First-principles data

ZrSeS (space group P3m1)
functional: DFT (LDA)
cell volume per atom: 22.3 Å^3/atom

BiPS4 (space group #73)
functional: r2SCAN+D3
formation energy per atom: -0.39 eV atom⁻¹

γ′-Fe4N
functional: DFT-PBEsol
cell volume per atom: 10.0 Å^3/atom
measured: Fe4N (P-43m): volume 10.89 Å³/atom (diffraction)

tetragonal zircon BiVO4
functional: BLYP
calculated direct band gap: 2.79 eV

beta-HfB2O5
functional: vdW-DF2
isotropic modulus of rigidity: 129 GPa
Young's modulus of a randomly oriented polycrystal: 321 GPa
effective isotropic Poisson ratio: 0.247
C11: 373 GPa
C12: 126 GPa
C13: 96.2 GPa

CsIO3 (space group #160)
functional: HSEsol
cell volume per atom: 19.6 Å^3/atom
measured: volume 20.37 Å³/atom (296 K, diffraction)

Nb2AlC MAX phase
functional: BLYP
bulk modulus B: 156 GPa
measured: bulk modulus 208 GPa (powder, synchrotron X-ray diffraction in diamond-anvil cell)

Pb4(BO3)2(SO4) (space group #14)
functional: DFT-r2SCAN
cell length a: 6.981 Å
length of lattice vector b: 15.923 Å
c lattice constant: 9.578 Å
∠(a, c): 109.67 deg